Compound  Space group  Case  Theory  Calculated band gap [eV]  measured
Li2MgNi3H9  P-3m1  -  vdW-DF-C09  0.00  -
MnGa2Se4  I-4  spins 90° spiral  GGA-PBEsol  0.80  MnGa2Se4 (defective chalcopyrite, I-4): band gap = 2.67 eV (single crystal, 0 K, temperature-dependent optical absorption)
tetragonal LuAsO4  P4/nbm  -  PBEsol+D3  2.95  -
orthorhombic ordered Cd0.5Hg0.5S  Pna21  (001) in-plane biaxial strain of +1.5%  HSE  1.29  -
rhombohedral Zn2SbTi3O8  R-3m  (10-10) in-plane biaxial strain of +2%  DFT-LDA  0.00  -
orthorhombic Pb2Mg6Se4Te3S  Fmm2  (001) in-plane biaxial strain of -1%  HSE  1.90  -
V2AuAl  I4/mmm  -  HSE  0.00  -
Sc4MgZnGa2  P4/mmm  -  DFT-LDA  0.00  -
monoclinic ordered Hf0.25Ti0.75Al2  Cm  -  r²SCAN  0.00  -
hexagonal VZn3  P63/mmc  at the lattice parameters of VAu3  DFT-LDA  0.00  -
tetragonal Y2Sn  P4/nmm  -  rMS-RPBEl  0.00  -
monoclinic Mo2WVSe5Te3  Pm  4.5 GPa  r2SCAN+D3(BJ)  0.00  -
tetragonal NbW7  P4/mmm  4 GPa  GGA-PBEsol  0.00  -
monoclinic Hg2SO4  P2/c  -  r2SCAN+D3(BJ)  2.32  -
HfSn2SiO8  Pmmn  -  GAM  2.07  -
rhombohedral CdInBiTe  R3m  at the lattice parameters of CdInSbTe  SG4  0.00  -
tetragonal Co4RuSi5  P4/m  -  HSE  0.00  -
orthorhombic Bi2S2Te  Immm  -  GGA-PBEsol  0.77  -
Bi2InO4F  C2/m  -  HSE  3.39  -
Hg5Se4Te  R3m  +3% biaxial strain in the (0001) plane, other dimensions held  HSE  0.00  -
trigonal WPt4SSe9  P3m1  -  r2SCAN+rVV10  0.00  -
tetragonal Ni2AuIn  P4/mmm  -  LAK  0.00  -
Al3NbO7  Pnma  -  DFT-LDA  2.53  -
triclinic C8H6Br4  P-1  8 GPa  DD-RSH-CAM+SOC  4.42  -